DFT results

| formula | symmetry | case | method | volume [A^3/atom] | experiment |
|---|---|---|---|---|---|
| SbVO4 | C2 | - | r2SCAN | 16.6 | - |
| Te6Ti2Zr | P-31m | - | optB88-vdW | 28.6 | - |
| BaMgAlSn2 | I-4m2 | - | r2SCAN | 28.5 | - |
| NbTa3W2 | Cmm2 | - | HISS | 17.2 | - |
| AlTe | R3m | at 4 GPa | r2SCAN+rVV10 | 28.1 | - |
| Ca4NBiTe | Cmcm | - | vdW-DF3-opt2 | 26.0 | - |
| Cu2GeMgSeTe3 | Cm | - | PBEsol | 26.4 | - |
| Cd5S4Se | Cm | +3% uniaxial strain along [010] | Stillinger-Weber (force field) | 25.8 | - |
| GeSi2 | Imma | - | LDA | 20.5 | - |
| Cd2F6Mg | P-31m | - | rev-vdW-DF2 | 13.7 | - |
| NbTiMo2 | Imm2 | - | PET-OMAD-S (machine-learned potential) | 15.9 | - |
| B1 InN | - | - | r2SCAN | 12.7 | InN (P63mc): volume = 15.39 Å³/atom (diffraction) |
| S3Se5 | P1 | at 8 GPa | rVV10 | 21.8 | - |
| Cu4KNb2S8Tl | Pm | -2% biaxial strain in the (100) plane | PBEsol | 21.7 | - |
| HfPt2S10Ta2 | C2/m | -1.5% biaxial strain in the (100) plane | HSE06+D3(BJ) | 18.5 | - |
| NaBiHf2O6 | R3 | +3% uniaxial strain along [11-20] | MACE-MPA-0 (machine-learned potential) | 13.9 | - |
| TaAgCu2 | P4/mmm | - | OFR2 | 14.4 | - |
| Rb4SSe | P4/mmm | -1% biaxial strain in the (001) plane | HSE06 | 40.9 | - |
| MoTaW6 | P4/mmm | - | PBEsol | 15.8 | - |
| Y2CuAu | Fm-3m | - | PBEsol | 21.4 | - |
| MoSSe3Ta | P3m1 | - | HSE06+D3(BJ) | 19.1 | - |
| SiW | P4/nmm | - | PBEsol | 13.9 | - |
| GaPtV | F-43m | - | vdW-DF-C09 | 16.6 | - |
| Sc6Ga2C | Fm-3m | - | SCAN+rVV10 | 19.2 | - |
| TiNbWAl | Cmm2 | - | HSE12s+SOC | 16.3 | - |
| HgTe | F-43m | - | rVV10 | 37.4 | volume = 34.01 Å³/atom (diffraction) |
| Ag4Au2NbSSe7Ta | Pm | - | r2SCAN | 29.0 | - |
| CuGeZr | I4/mmm | - | PET-OMat-S (machine-learned potential) | 16.6 | - |
| LaPd2Sb2Zr | P-3m1 | - | HSE06 | 22.4 | - |
| TaVWRu | P4mm | -3% uniaxial strain along [110] | rVV10 | 15.6 | - |
| Pd3Te2 | R32 | - | vdW-DF | 23.9 | - |
| BaBiNa | P4/nmm | - | LDA | 34.5 | BaBiNa (P-62m): volume = 36.16 Å³/atom (diffraction) |